Computed values

| crystal | symmetry | case | method | remark | calculated bandgap energy [eV] | experiment |
|---|---|---|---|---|---|---|
| In₂GaAl₃P₆ | P-4m2 | -1% biaxial strain in the (110) plane | PBEsol | - | 1.4 | - |
| rubidium graphite | Fddd | +2.4% uniaxial strain along [010], other dimensions held | revPBE | - | 0.0 | unstrained RbC8 (Fddd): band gap 0 eV (a metal, no gap) |
| KLaSn2O6 | P4/mmm | - | GW (G0W0@PBE) | - | 2.4 | - |
| IrCuAl | Fmmm | - | PBE | - | 0.0 | - |
| MoReS3Se | - | sheet, +1.5% uniaxial strain along a shortest lattice vector | PBE | - | 0.0 | - |
| AgBaLaTeO₆ | F-43m | - | r2SCAN | - | 0.8 | - |
| Ti₅SiN₈ | F-43m | +1% biaxial strain in the (001) plane | r2SCAN | - | 0.7 | - |
| BaSrZrSnO₆ | F-43m | -1.2% biaxial strain in the (001) plane | HSE06@PBE | - | 6.3 | - |
| WAg | Cmmm | - | WC | - | 0.0 | - |
| 6H-zinc sulphide | - | - | PBE+D2 | - | 2.0 | band gap 3.84 eV (6H) |
| tetragonal PbTiO3 | P4mm | -2% biaxial strain in the (110) plane | PBE | doubtful: it relaxed to a cell whose proportions differ from the given one's by over 8% | 1.8 | - |
| sidorenkite (Na₃MnCPO₇) | - | +2% uniaxial strain along [001] | PBE0 | - | 5.1 | - |
| SnZrTi₂O₈ | P-4m2 | - | PBEsol | - | 2.5 | - |
| ordered Sc₀.₅In₀.₅N | R-3m | -1.6% biaxial strain in the (0001) plane | LDA | - | 1.7 | - |
| VFeC | P3m1 | +1.6% uniaxial strain along [0001] | r2SCAN | - | 0.0 | - |
| ZrPd₄AuZn₂ | R-3m | at 2.5 GPa | r2SCAN | - | 0.0 | - |
| CdZn3Se4 | Pmm2 | +3.6% biaxial strain in the (100) plane | GLLB-SC | - | 1.2 | CdZn3Se4 (alloy, F-43m): band gap 2.46 eV (film, 15 K, photoluminescence) |
| RuCo3Si8 | R-3m | at 8 GPa | r2SCAN | - | 0.0 | - |
| Hf₃V₂N₅ | R-3m | - | LDA | - | 0.0 | - |
| ReMn₅Pt₂ | Amm2 | -0.8% uniaxial strain along [001] | SCAN | - | 0.0 | - |
| AgNiZn | P-62m | - | PBE | - | 0.0 | - |
| tantala | Cmmm | +1% uniaxial strain along [010] | PBE0+D3(BJ) | - | 4.4 | unstrained Ta2O5 (phase not stated): band gap 4.0 eV (approximate) |
| La₂PbTiO₆ | P4/mmm | - | r2SCAN | - | 0.0 | - |
| ordered CoGe₀.₂₅Si₀.₇₅ | R3 | at 3 GPa | HSEsol | - | 0.0 | - |